PET-OMat-S (machine-learned potential) run on Sc4Ni2ZnGa (R-3m) finished: lowest optical phonon at the zone centre (negative if imaginary) = 55.89 cm⁻¹
GGA-PBEsol run on Si8P7N (Cm) finished: reflectance at 589 nm = 41.42 %, refractive index at 589 nm = 4.201, extinction coefficient at 589 nm = 1.278, refractive index at 193 nm = 1.396, extinction coefficient at 193 nm = 2.627
HSE run on fluorite CaF2 finished: volume = 13.7 Å³/atom; vs experiment: volume = 13.59 Å³/atom (298 K, diffraction)
DFT-LDA run on ScGa3Al3N7 (Cm), Cd substituting for Al (site 2 of 3), 1 in 9 finished: net spin moment of the cell = 0.999 μB, largest spin moment on one atom = 0.232 μB
GGA-PBEsol run on ZrPdIn2 (P4/mmm) finished: volume = 19.2 Å³/atom
HSE run on Hf2S (P6_3/mmc), (11-20) slab, d_slab = 6.7 Å (remark: doubtful: it includes the strain energy of another functional's geometry) finished: surface energy = 1.98 J/m2
GGA-PBEsol run on Y6RuRh5 (Cmmm), neutral antisite Ru on the Y sublattice (next to 6 Rh and 2 Ru), cell size N_atoms = 36 finished: density of states within about 0.4 eV of the Fermi level = 0.598 states/eV per atom
MACE-MPA-0 (machine-learned potential) run on WMo2Ge6 (Fmmm), (1 0 0) slab, d_slab = 9.3 Å finished: surface energy = 1.27 J/m2